First-principles data

Experiment gives CrPt3 (Pm-3m) a net moment of 0.63 μB/atom (from the magnetisation, on an annealed alloy). We ran v2-sregTM on hexagonal CrPt<sub>3</sub> (P6<sub>3</sub>/mmc, no. 194) and found that its magnetic moment is 0.63 μB per atom.

As measured, YNiSb (F-43m) has a volume of 20.96 Å³/atom (diffraction). When half-Heusler YNiSb is calculated with r2SCAN, the volume is 21.2 Å³ per atom.

We ran LAK on monoclinic NaCrHfTe<sub>4</sub> (Cm, no. 8) and found that its magnetic moment is 0.43 μB per atom.

We ran HSE06 on rhombohedral Zr<sub>2</sub>Ti<sub>2</sub>CN<sub>3</sub> (R3m, no. 160) and found that its density of states within about 0.2 eV of the Fermi level is 0.277 states/eV per atom.

We ran r2SCAN on monoclinic Cu<sub>2</sub>SiTe<sub>3</sub> (Cc, no. 9) and found that its formation energy is -0.12 eV per atom.

We ran MACE-MPA-0 (machine-learned potential) on orthorhombic Sc<sub>2</sub>GaSb (Cmcm, no. 63) and found that its bulk modulus is 61 GPa.

Measurements on LiTaO3 (R-3c) find a = 5.22, c = 13.763 Å (trigonal). Measurements on LiTaO3 (R3c) find a density of 7450 kg/m³, or 7.45 g/cm³ (single crystal, trigonal 3m). When LiTaO3 (R-3c) is calculated with HSE06, the lattice constant a is 5.173 Å, the lattice constant c is 13.69 Å, the density is 7.410 g/cm³, the mean distance to the nearest neighbour is 1.968 Å, the shortest distance from O to its first shell of neighbours is 1.966 Å and the longest distance from O to its first shell of neighbours is 1.979 Å.

We ran MACE-MPA-0 (machine-learned potential) on VSb3N5 (Cm) and found that its lowest optical phonon at the zone centre (negative if imaginary) is 38.59 cm⁻¹.

We ran r²SCAN+D3(BJ) on tetragonal Ti<sub>2</sub>Cu<sub>3</sub> (P4/nmm, no. 129) ((001) plane strained biaxially by +3.6%, remaining dimensions unchanged) and found that its calculated band gap is 0.00 eV.

When tetragonal Li<sub>2</sub>BaSiO<sub>4</sub> (I-42m, no. 121) is calculated with RPA@r²SCAN (remark: doubtful: it includes the strain energy of another functional's geometry), the formation energy is -2.87 eV per atom.

In the lab, PVO4 (Cmcm) shows an ordered moment of 0.8 μB (for V, 2 K, neutron powder diffraction). When CrVO4-type PVO<sub>4</sub> (Cmcm, no. 63) (↑↑↓↓ spin order) is calculated with HSE03, the largest spin moment on one atom is 1.875 μB.

We ran PBEsol on tetragonal ordered Mg<sub>0.5</sub>Zn<sub>0.5</sub>S (P-4m2, no. 115) (ε<sub>biax</sub> = +1.5% in the (001) plane) and found that its calculated band gap is 2.43 eV.

When orthorhombic Ti<sub>6</sub>Co<sub>4</sub>Si<sub>3</sub>Ge<sub>3</sub> (Amm2, no. 38) is calculated with r²SCAN+rVV10, the calculated band gap is 0.00 eV.

When tetragonal Mn<sub>2</sub>VGa<sub>3</sub> (P4/mmm, no. 123) is calculated with PBEsol, the calculated band gap is 0.00 eV.

We ran r2SCAN on TiMoNiRu5 (Pmm2) and found that its volume is 13.7 Å³ per atom.

We ran LDA on trigonal W<sub>2</sub>RuPt<sub>2</sub>Si<sub>4</sub> (P3m1, no. 156) and found that its formation energy is -0.18 eV per atom.

When BAl3As2P2 (Pm) is calculated with PBEsol, the volume is 19.1 Å³ per atom.

When P2-NaCoO<sub>2</sub> (shear strain of +4.5% between the [1-100] and [0001] directions) is calculated with PBEsol (remark: doubtful), the electron effective mass is 1.05 electron masses.

We ran LDA on tetragonal Pd<sub>4</sub>Cu<sub>3</sub>Pb (I4/mmm, no. 139) (remark: doubtful: it includes the strain energy of another functional's geometry) and found that its formation energy is -0.11 eV per atom.

We ran r2SCAN on orthorhombic LiNiNO<sub>4</sub> (Pnma, no. 62) and found that its largest spin moment on one atom is 1.660 μB.

We ran SOGGA on orthorhombic SrCr<sub>2</sub>NiF<sub>8</sub> (Cmmm, no. 65) and found that its density of states within about 0.4 eV of the Fermi level is 0.459 states/eV per atom, its spin polarisation near the Fermi level is 8.48 % and its largest spin moment on one atom is 3.398 μB.

We ran PBEsol on Cu$_{2}$Ag$_{2}$EuSrGe$_{4}$ (C222, No. 21) and found that its lattice constant a is 6.046 Å, its lattice constant b is 10.46 Å, its lattice constant c is 6.019 Å, its density is 7.620 g/cm³ and its mean distance to the nearest neighbour is 2.654 Å.

When rhombohedral EuGe<sub>2</sub>P<sub>2</sub> (R-3m, no. 166) is calculated with rev-vdW-DF2, the magnetic moment is 1.40 μB per atom.

We ran r2SCAN on orthorhombic Ta<sub>2</sub>W<sub>3</sub>C<sub>2</sub>N<sub>3</sub> (Amm2, no. 38) and found that its density of states within about 0.2 eV of the Fermi level is 0.180 states/eV per atom.

We ran r2SCAN on KAuCl₄ (P2₁/c) (+0.8% uniaxial strain along [010]) (remark: doubtful) and found that its hole mass (harmonic mean over directions) is 3.042 m_e.

We ran MACE-MPA-0 (machine-learned potential) on monoclinic Sc<sub>6</sub>HfZrO<sub>2</sub> (Cm, no. 8) and found that its bulk modulus is 92 GPa.

We ran r2SCAN on monoclinic Ag<sub>5</sub>Te<sub>2</sub>Se (C2/c, no. 15) (ε<sub>biax</sub> = -2.4% in the (001) plane) (remark: doubtful: the average over energy may be far from the value at the Fermi level itself, and can even change the other way) and found that its density of states within about 0.4 eV of the Fermi level is 0.347 states/eV per atom.

As measured, La2CuO4 (Cmce) has a volume of 13.63 Å³/atom (diffraction). When orthorhombic La<sub>2</sub>CuO<sub>4</sub> (Cmce, no. 64) is calculated with SevenNet-0 (machine-learned potential), the volume is 14.0 Å³ per atom.

When orthorhombic La<sub>4</sub>RuZn<sub>3</sub> (Pmm2, no. 25) is calculated with SevenNet-l3i5 (machine-learned potential), the lowest optical phonon at the zone centre (negative if imaginary) is -25.08 cm⁻¹.

When rocksaline MgWN<sub>2</sub> (ε<sub>biax</sub> = +1% in the (0001) plane) is calculated with r2SCAN (remark: doubtful: two programs disagree under PBEsol), the electron effective mass is 0.46 electron masses.

We ran PBEsol on monoclinic Pb<sub>4</sub>Zn<sub>2</sub>Se<sub>3</sub>Te<sub>3</sub> (C2/m, no. 12) (P = 1.5 GPa) and found that its calculated band gap is 0.00 eV.

We ran PET-OMAD-S+D3(BJ) (machine-learned potential) on rhombohedral Al<sub>7</sub>As<sub>5</sub>Sb<sub>2</sub> (R3m, no. 160) and found that its volume is 23.8 Å³ per atom.